Formula & Space group & Case & Theory & Remark & Result & experiment \\
\hline
Si5C4Ge & Imm2 & - & DFT-PBEsol & - & volume 11.9 Å³/atom & - \\
CsPbI$_{3}$ (caesium lead iodide) & Pm$\bar{3}$m & - & DFT-PBEsol & - & elastic constant C44 3.50 GPa; Poisson's ratio (Hill average) 0.311; longitudinal speed of sound in a polycrystal 2.349 km/s; transverse speed of sound in a polycrystal 1.229 km/s; elastic Debye temperature 112.2 K & - \\
PdFe & P$\bar{6}$m2 & - & EAM (force field) & - & bulk modulus 160 GPa & - \\
MnNiP2S6 & C2 & -2.4% biaxial strain in the (001) plane & rev-vdW-DF2 & - & largest spin moment on one atom 4.005 μB; energy relative to the unstrained cell 11.40 meV/atom; mean in-plane stress, positive in tension -4.038 GPa & - \\
Pd (palladium) & - & - & DFT-PBEsol & - & volume 14.6 Å³/atom & volume 14.71 Å³/atom (diffraction) \\
LuOCl & P4/nmm & - & DFT-PBE & - & theoretical band gap 4.89 eV & - \\
CaI$_{2}$ (calcium diiodide) & - & isolated sheet & vdW-DF-cx & - & formation energy -2.05 eV/atom & - \\
Al$_{8}$P$_{5}$As$_{3}$ & Pm & - & PBE+D3(BJ) & - & hole mass (harmonic mean over directions) 0.374 m_e & - \\
LaNi$_{5}$ (lanthanum pentanickel) & P6/mmm & in the unit cell of LaZn$_{5}$ & DFT-PBE & - & magnetic moment 0.29 μB/atom & - \\
orthorhombic InS & Pnnm & at 1 GPa & DFT-PBEsol & - & static dielectric constant 21.0 & - \\
rutile tungsten(IV) oxide & P4$_{2}$/mnm & -3% biaxial strain parallel to (110) & DFT-PBEsol & doubtful & energy relative to the unstrained cell 54.50 meV/atom & - \\
SnSi$_{3}$CGe$_{3}$ & Pmm2 & -3.6% biaxial strain parallel to (001) & rSCAN & - & density of states within about 0.2 eV of the Fermi level 0.124 states/eV per atom & - \\
antifluorite disodium telluride & - & uniaxial ε_[111] = +2.4%, ε$_{⊥}$ = 0 & GW (G₀W₀@PBE) & - & theoretical band gap 3.26 eV & - \\
YbH$_{2}$ (ytterbium(II) hydride) & Pnma & +2% strain applied along the [100] axis & rSCAN & 4f levels left out & energy relative to the unstrained cell 1.043 meV/atom; uniaxial stress, positive in tension 1.686 GPa & - \\
B2 ScCu & Pm$\bar{3}$m & - & PET-OMat-S (machine-learned potential) & - & longitudinal speed of sound in a polycrystal 5.069 km/s; transverse speed of sound in a polycrystal 2.644 km/s; elastic Debye temperature 341.4 K & - \\
Cd2SSe & P4/mmm & - & DFT (LDA) & doubtful & density of states within about 0.2 eV of the Fermi level 0.139 states/eV per atom & - \\
GeVCSn & P3m1 & - & DFT (LDA) & doubtful & formation energy 0.73 eV/atom & - \\
BaSrRu$_{2}$O$_{6}$ & P4/mmm & +2% strain applied along the [110] axis & DFT-PBE & - & volume 13.0 Å³/atom & - \\
BaPbO$_{2}$ & R$\bar{3}$m & - & r2SCAN+rVV10 & - & lowest optical phonon at the zone centre (negative if imaginary) -152.6 cm⁻¹ & - \\
TaSSe & R3m & - & optB88-vdW & - & volume 21.3 Å³/atom & - \\
Sn4S7Se & R3m & - & PET-MAD-S 1.6 (machine-learned potential) & - & bulk modulus 46 GPa & - \\
WMoS$_{4}$ & Pmma & - & PBE+D3(BJ) & - & longest distance from S to its first shell of neighbours 2.407 Å & - \\
Ge$_{2}$SiC & P3m1 & +1.5% biaxial strain parallel to (0001) & DFT (LDA) & doubtful & density of states within about 0.2 eV of the Fermi level 0.146 states/eV per atom & - \\
Sr$_{2}$Mn$_{3}$O$_{5}$ & C2/m & - & DFT-r2SCAN & - & magnetic moment 0.00 μB/atom & - \\